{"formula": "monoclinic Na2CdSiSeS3", "sg": "Cm, no. 8", "xc": "PBEsol", "average volume per atom [Å³ per atom]": 21.1}
{"formula": "orthorhombic MnFe2Co8Ni", "sg": "Cmm2, no. 35", "xc": "MEAM (force field)", "average volume per atom [Å³ per atom]": 11.3}
{"formula": "orthorhombic ZrTi2GeO8", "sg": "Cmm2, no. 35", "xc": "PBEsol", "average volume per atom [Å³ per atom]": 10.7}
{"formula": "V4Cr5", "sg": "I4/mmm", "xc": "PET-OMat-S (machine-learned potential)", "average volume per atom [Å³ per atom]": 12.3}
{"formula": "tetragonal Cd4HgSe5", "sg": "I-4m2, no. 119", "xc": "PET-OMat-S (machine-learned potential)", "average volume per atom [Å³ per atom]": 30.1}
{"formula": "triclinic AgAu3Hg4S4", "sg": "P-1, no. 2", "xc": "r²SCAN", "average volume per atom [Å³ per atom]": 24.8}
{"formula": "CrB-type ScSi", "sg": "Cmcm, no. 63", "xc": "r²SCAN", "average volume per atom [Å³ per atom]": 18.1}
{"formula": "monoclinic NbCl4", "sg": "C2/m, no. 12", "xc": "r²SCAN+D3(BJ)", "average volume per atom [Å³ per atom]": 24.2, "measured": "volume = 24.57 Å³/atom (diffraction)"}
{"formula": "rhombohedral Ta4Co3IrGe4", "sg": "R3m, no. 160", "xc": "PBEsol", "average volume per atom [Å³ per atom]": 16.5}
{"formula": "B20 FeSi", "xc": "PBEsol", "average volume per atom [Å³ per atom]": 10.7}
{"formula": "Sr4Li4Cu3AgO8", "sg": "Pm", "xc": "SevenNet-0 (machine-learned potential)", "average volume per atom [Å³ per atom]": 14.9}
{"formula": "Pt2GaSi", "sg": "P21/m", "xc": "r²SCAN", "average volume per atom [Å³ per atom]": 15.5}